Calculated properties

Within PBEsol, ordered PtRuGe0.5Si1.5 (space group Pm, monoclinic) ((001) biaxial strain, ε = +1.5%) (remark: doubtful) is found to have an electronic DOS in a window of about ±0.2 eV centered on the Fermi energy of 0.154 states/eV per atom.

ZrWC2 (space group R-3m, rhombohedral) was studied in RPBE (remark: doubtful: it includes the strain energy of another functional's geometry), where its ΔEf equals -0.48 eV atom⁻¹.

TiSiO4 (space group P321) was studied in rigid-ion Morse (force field), where its volume per atom equals 18.8 Å³ per atom.

Within PBE, CSi3 (space group P3m1, trigonal) is found to have a volume per atom of 14.8 Å³ per atom.

Within PBE, SrFeRu2O6 (space group Fm-3m, cubic) (remark: doubtful) is found to have a ΔEf of -0.81 eV atom⁻¹.

Within PBE+D3(BJ), matlockite-type BaFI (space group P4/nmm) (-0.75% uniaxial strain along [110]) is found to have a volume per atom of 28.8 Å³ per atom. When unstrained BaFI (P4/nmm) is measured, the volume is 28.74 Å³/atom (diffraction).

Within PBE, an isolated sheet of TaWS2Se2 is found to have a WF of 5.53 eV.

ordered Ba0.5Sr0.5RuO3 (space group Amm2, orthorhombic) (uniaxial ε_[100] = +2.4%, ε⊥ = 0) was studied in PBEsol, where its mean distance to the closest neighbouring atom equals 2.127 angstrom, its shortest Sr–neighbor distance in the first coordination shell equals 2.552 angstrom and its longest Sr bond length in the first coordination shell equals 2.634 angstrom.

Eu3Ga4Si6 (space group P-3m1, trigonal) was studied in PBE+U, where its maximum spin magnetic moment on a single atom equals 6.710 μ_B.

Zr2CAl MAX phase (in the unit cell of Zr2CSn) was studied in r2SCAN, where its electronic DOS in a window of about ±0.2 eV centered on the Fermi energy equals 0.301 states/eV per atom.

NaAgB2H8 (space group P3m1, trigonal) was studied in r2SCANh, where its calculated electronic band gap equals 4.58 eV.

BaMgBi2Sb2 (space group Cm, monoclinic) was studied in PBE, where its average distance from the Mg site to its 10 nearest neighbors equals 3.405 angstrom.

AlFe2Si (space group Fm-3m, cubic) was studied in SCAN, where its electronic DOS in a window of about ±0.2 eV centered on the Fermi energy equals 0.659 states/eV per atom and its mean Fermi speed equals 3.491 10⁵ m/s.

Within PET-OMat-S (machine-learned potential), ZrCrN2 (space group P4/mmm, tetragonal) is found to have an elastic stiffness constant C44 of 101.2 GPa, a Hill-averaged Poisson ratio of 0.242, a polycrystalline longitudinal elastic wave velocity vl of 7.526 km s⁻¹, a S-wave velocity of the polycrystalline material of 4.392 km s⁻¹ and a Debye characteristic temperature from elastic data of 654.0 K.

HfSSe (space group P3m1, trigonal) ([11-20] axis strained uniaxially by -1%) was studied in PET-OMAD-S+D3(BJ) (machine-learned potential), where its volume per atom equals 21.3 Å³ per atom.

Within r2SCAN, Nb2W2Mo (space group Cm) (-3% biaxial strain in the (001) plane) is found to have an a of 12.80 angstrom, a b-axis length of 4.418 angstrom, a unit cell dimension c of 2.901 angstrom, a ρ_calc of 13.28 g/cm³, a mean distance to the closest neighbouring atom of 2.690 angstrom and a shortest W–neighbor distance in the first coordination shell of 2.693 angstrom.

L12 FeNi3 (space group Pm-3m) was studied in LDA, where its magnetic moment per atom equals 1.16 Bohr magnetons per atom. Experimentally, it has a saturation moment per atom of 1.22 μB (single crystal, 300 K, atomically ordered, volume magnetization).

Within EAM (force field), CoNi3Al4 (space group P4/mmm, tetragonal) ((001) biaxial strain, ε = -1.5%) is found to have a volume per atom of 13.5 Å³ per atom.

Within PBE, Ta2O5 (space group C2/m, monoclinic) (ε_biax = +2% in the (100) plane, all other strains zero) is found to have a mean distance to the closest neighbouring atom of 1.900 angstrom, a shortest O–neighbor distance in the first coordination shell of 1.871 angstrom and a longest O bond length in the first coordination shell of 2.090 angstrom.

RhPtCuAl (space group F-43m) was studied in PBE, where its volume per atom equals 14.3 Å³ per atom.

NbW2CN2 (space group P-6m2, hexagonal) was studied in LDA (remark: doubtful: it includes the strain energy of another functional's geometry), where its ΔEf equals -0.85 eV atom⁻¹.

Within HSEsol, Zn2STe (space group P3m1) is found to have a calculated electronic band gap of 1.18 eV. Experiment gives ZnS0.5Te0.5 (alloy) a band gap of 2.36 eV.

Within r2SCAN, Sr3CrNiO6 (space group R-3c, rhombohedral) is found to have a magnetic moment per atom of 0.00 Bohr magnetons per atom.

Within LDA, YScAl2N4 (space group P2/m, monoclinic) ((001) biaxial strain, ε = -1.5%) is found to have a calculated smallest valence-to-conduction band gap at the same k-point of 0.390 eV.

Within LDA, Br2Cl3F3 (space group Cm, monoclinic) (ε_biax = +2.25% in the (001) plane, all other strains zero) (remark: doubtful: it relaxed to a cell whose proportions differ from the given one's by over 8%) is found to have a hole effective mass mh* harmonically averaged over directions of 2.106 m_0, an elastic strain energy of 2.068 meV atom⁻¹ and a mean in-plane normal stress in the tension-positive convention of 0.691 GPa.

InGa2AlO6 (space group Cm) (at 6 GPa) was studied in r2SCAN, where its me* equals 0.26 m_0.

InGaO3 (space group Cm, monoclinic) ((001) biaxial strain, ε = +2.4%) was studied in PBE, where its calculated smallest valence-to-conduction band gap at the same k-point equals 1.173 eV. In the lab, unstrained InGaO3 (β-Ga2O3 type, C2/m) shows a band gap of 3.3 eV (approximate).

Cs2O (space group Pnma, orthorhombic) was studied in SevenNet-l3i5+D3(BJ) (machine-learned potential), where its volume per atom equals 31.5 Å³ per atom. Measurements on Cs2O (R-3m) find a volume of 33.10 Å³/atom (diffraction).

VPO5 (space group C2/m, monoclinic) (shear strain of +4.5% between the [010] and [100] directions) was studied in PBEsol, where its mean distance to the closest neighbouring atom equals 1.551 angstrom, its shortest O–neighbor distance in the first coordination shell equals 1.540 angstrom and its longest O bond length in the first coordination shell equals 1.567 angstrom.

AlB2N2P (space group Cm, monoclinic) was studied in PBEsol, where its average distance from the Al site to its 2 nearest neighbors equals 1.793 angstrom.

Mg2TiGeO6 (space group R3) was studied in MACE-MPA-0+D3(BJ) (machine-learned potential), where its bulk modulus B0 equals 166 GPa.

AlCoPtNi (space group Pmmm, orthorhombic) (uniaxial ε_[001] = +2%, ε⊥ = 0) was studied in PBEsol, where its mean distance to the closest neighbouring atom equals 2.575 angstrom, its shortest Al–neighbor distance in the first coordination shell equals 2.575 angstrom and its longest Al bond length in the first coordination shell equals 2.631 angstrom.